Calculated properties

Compound  Symmetry  System  experiment  Functional  Remark  Result
LiBa2O2Br  R-3m  on the lattice of Sr2LiO2Br  -  r2SCAN+D4  without LO-TO splitting  highest phonon wavenumber at q = 0 (without LO–TO splitting) 1003 1/cm
ordered Mg0.4Cd0.6Te  I-4m2  -  -  DFT-r2SCAN  -  density ρ 4.910 g/cc; mean nearest-neighbour distance 2.813 Å; lattice constant a 4.621 Å; unit cell dimension c 32.43 Å; mean distance between the tellurium site and the 4 closest atoms 2.823 Å
ordered In0.4Ga0.6Sb  R3m  -  -  DFT-PBEsol  -  formation enthalpy -0.08 eV/atom
HfCa6Se2S6  Fm-3m  -  -  DFT-PBEsol  -  K0 52 GPa
alpha-iron disilicide  -  -1.6% biaxial strain in the (001) plane  unstrained FeSi2 (P4/mmm): volume = 12.88 Å³/atom (diffraction)  DFT-HSE06  -  cell volume per atom 11.7 Å^3/atom
AlBN2  Cm  at 1.5 GPa  -  HSE12  -  calculated minimum direct band gap 5.209 eV
GaSrSb  P3m1  -  -  DFT-PBEsol  -  K0 41 GPa
Mg2BaO3  Immm  at 4 GPa  -  r2SCAN+D3(BJ)  -  static relative permittivity 13.3